First-principles data

1. CaZn3S4 (space group Amm2): DFT-HSE06 theoretical minimum direct band gap 3.112 eV
2. ZnP2 (zinc diphosphide) (space group No. 98): PET-OMAD-S (machine-learned potential) compression modulus 62 GPa [lab value: ZnP2 (P43212): bulk modulus 62.91 GPa (listed as experimental)]
3. SnSiGe2 (space group No. 31): DFT-r2SCAN theoretical Eg 0.40 eV
4. Al7Hf (space group No. 225), constrained to the HfGa7 lattice: DFT-r2SCAN mean nearest-neighbour distance 2.908 Å, mean Al-site bond distance (CN = 12) 2.908 Å
5. 1T-vanadium(IV) telluride (space group No. 164), -4.5% (0001) biaxial strain: HSE06+D3(BJ) cell volume per atom 23.2 A^3/atom [lab value: unstrained VTe2 (C2/m): volume 24.47 Å³/atom (diffraction)]
6. VP2 (vanadium diphosphide) (space group No. 12): PET-OMAD-S (machine-learned potential) Hill shear modulus 114.8 GPa, VRH Young's modulus 277.4 GPa, VRH Poisson's ratio 0.208, polycrystalline longitudinal sound velocity 8.126 km s⁻¹, vt (polycrystal) 4.934 km s⁻¹, Debye characteristic temperature from elastic data 686.0 K
7. Ag2BiGaTe4 (space group I-4): EV93 average electron effective mass 0.41 m0
8. TaTi2N3 (space group Amm2): DFT-PBEsol formation energy -1.47 eV atom⁻¹
9. ZrHfB4 (space group No. 71): DFT-HSE06 DOS within ~0.2 eV of EF 0.089 states/eV per atom
10. Sn2HfGeO8 (space group No. 35): optPBE-vdW hole effective mass (harmonic mean over directions) 1.690 m0
11. Ga2Li2S3Se (space group No. 5): HISS average electron effective mass 0.33 m0
12. CuPt2Ta (space group No. 47): MACE-MPA-0 (machine-learned potential) lowest Γ-point phonon frequency excluding acoustic modes (imaginary reported as negative) 89.02 cm^-1